DFT results

Calculations on the CaGaGeH (11-20) surface (P3m1) (thickness t = 4.2 Å) with LAK yield an EA of 3.45 eV.
Calculations on ordered Cd₀.₂₅Hg₀.₇₅Te (P-43m) with DFT-r2SCAN yield a unit-cell parameter a of 6.574 Å.
With MACE-MPA-0 (machine-learned potential), we obtain for Co₂ZnSn (P4/mmm) a lowest zone-center optical phonon frequency (negative if imaginary) of 131.2 cm^-1.
Calculations on the (11-20) surface of CoAg (P-6m2) (8.1 Å film) with DFT-PBE yield a specific surface energy of 0.88 J m-2.
With DFT-PBEsol, we obtain for the CdMnTe₂ (11-20) surface (P-3m1) (thickness t = 4.1 Å) a specific surface energy of 0.16 J m-2.
With DFT-r2SCAN, we obtain for Rb₂PtI₆ (Fm-3m) a unit-cell parameter a of 11.38 Å, a crystallographic density D_x of 5.088 g/cm³, an avg. NN distance r_NN of 2.989 Å and a minimum interatomic distance of 2.694 Å. When Rb2PtI6 (Fm-3m) is measured, a = 11.217 Å (diffraction).
Calculations on WGeSi (Cm) with PET-OMat-S (machine-learned potential) yield a lowest zone-center optical phonon frequency (negative if imaginary) of 133.6 cm^-1.
Calculations on beta-GaS with r2SCAN+D3(BJ) yield a computed min. direct gap of 2.080 eV. When it is measured, the smallest direct gap is 3.05 eV.
Calculations on KY2CuS4 (Cmcm) with HSEsol yield a computed largest energy gap near the Fermi level of 1.817 eV and a computed gap between the highest occupied and lowest unoccupied levels of 1.817 eV.
Calculations on the (001) surface of pyrite-type NiS2 (Pa-3) (8.3 Å film) with DFT-PBEsol yield a DOS within ~0.2 eV of E_F of 0.635 states/eV per atom.
Calculations on Sr₂CaF₆ (P-3m1) with DFT (LDA) yield a unit-cell parameter a of 3.933 Å, a lattice parameter c of 9.601 Å, a crystallographic density D_x of 4.252 g/cm³, an avg. NN distance r_NN of 2.365 Å and a minimum interatomic distance of 2.278 Å.
Calculations on a neutral vacancy on the Ge sublattice (next to 1 Ge and 3 Si) in Ge₂Si (P3m1) (24-site supercell) with DFT-r2SCAN (remark: doubtful) yield a maximum host-atom displacement of 2.265 Å.
Calculations on Te substituting for Se (site 2 of 5) in ordered HfSnS₁.₅Se₂.₅ (Pm) (substituted fraction x = 1/10) with PET-OMat-S+D3(BJ) (machine-learned potential) yield an energy of substitution of 0.61 eV.
Calculations on a (110) slab of CoFe (ca. 12 Å thick, outermost iron exchanged for platinum) with DFT-PBE yield a computed E_g of 0.00 eV.
With HSEsol, we obtain for ordered Sn₀.₅Si₀.₅O₂ (Pmmm) a computed E_g of 3.53 eV.
With r2SCAN+D3(BJ), we obtain for ordered GaSe₀.₂₅S₀.₇₅ (Cm) a unit-cell parameter a of 15.77 Å, a lattice constant b of 3.631 Å, a lattice parameter c of 6.283 Å, a crystallographic density D_x of 4.230 g/cm³, an avg. NN distance r_NN of 2.347 Å and an angle β between the conventional lattice vectors a and c of 97.55 °.